{"compound": "Cu₄GeSiSb₄", "space_group": "Amm2, orthorhombic", "method": "LDA", "remark": "doubtful: it includes the strain energy of another functional's geometry", "formation energy per atom [eV atom⁻¹]": 0.30}
{"compound": "MnNiF4", "space_group": "Cmmm", "system": "-2.4% uniaxial strain along [100]", "method": "PBEsol", "magnetization M [μB/atom]": 0.50}
{"compound": "TiTaRu₂", "space_group": "Fm3̄m, cubic", "method": "PET-OMAD-S (machine-learned potential)", "Hill shear modulus [GPa]": 76.67, "VRH-averaged elastic modulus E [GPa]": 207.1, "C11 [GPa]": 316.3, "C12 [GPa]": 188.9, "C44 [GPa]": 86.78, "ν_VRH": 0.351}
{"compound": "FePd₆Au", "space_group": "P4/mmm, tetragonal", "system": "+0.5% biaxial strain in the (110) plane", "method": "PBE", "average volume per atom [Å3/atom]": 15.4}
{"compound": "LiAgCl₂", "space_group": "Pmn2₁, orthorhombic", "method": "r2SCAN", "electron effective mass [m₀]": 0.44}
{"compound": "ordered Hg₀.₅Zn₀.₅Te", "space_group": "R3m, rhombohedral", "method": "PBE", "remark": "without LO-TO splitting", "highest optical phonon frequency at Γ [cm^-1]": 162}
{"compound": "kieserite-type H₂FeSO₅", "method": "r2SCAN", "remark": "not the ground state", "average volume per atom [Å3/atom]": 10.0, "observed": "volume 10.12 Å³/atom (298 K, diffraction)"}
{"compound": "InAl3As4", "space_group": "P-43m", "system": "+1.5% uniaxial strain along [001]", "method": "GFN1-xTB (tight binding)", "average volume per atom [Å3/atom]": 22.7}
{"compound": "LiPS₃", "space_group": "C2/m, monoclinic", "system": "-1% uniaxial strain along [010]", "method": "revPBE+D3", "theoretical energy band gap [eV]": 1.73}
{"compound": "Pb₂TiSnO₆", "space_group": "Fm3̄m, cubic", "system": "+2% uniaxial strain along [001]", "method": "TPSS", "theoretical smallest direct gap [eV]": 2.437}
{"compound": "Cs₂InGaSe₄", "space_group": "I4̄2m, tetragonal", "method": "PBEsol", "theoretical energy band gap [eV]": 1.88}
{"compound": "TiMoN₂", "space_group": "P6̄m2, hexagonal", "system": "-2% biaxial strain in the (10-10) plane", "method": "r2SCAN", "electronic density of states near the Fermi level (within about 0.2 eV) [states/eV per atom]": 0.321, "⟨vF⟩ [10⁵ m/s]": 2.309}
{"compound": "VFe₂Al", "space_group": "I4/mmm, tetragonal", "system": "on the lattice of MnFe2Al", "method": "PET-OMat-S (machine-learned potential)", "bulk modulus B [GPa]": 224}
{"compound": "iron(III) niobate", "space_group": "Cmmm, orthorhombic", "method": "PBEsol", "remark": "not the ground state", "lattice parameter a [Å]": 6.528, "b lattice parameter [Å]": 6.699, "c [Å]": 3.028, "density [g cm⁻³]": 5.335, "mean nearest-neighbor separation [Å]": 1.982, "minimum first-shell distance around Nb [Å]": 1.970}
{"compound": "TiSn2S6", "system": "sheet, +0.75% biaxial strain in its plane", "method": "TPSS", "theoretical energy band gap [eV]": 0.71}
{"compound": "TiHfCN", "space_group": "P4/mmm", "system": "+2.25% biaxial strain in the (001) plane", "method": "PBE", "average volume per atom [Å3/atom]": 11.5}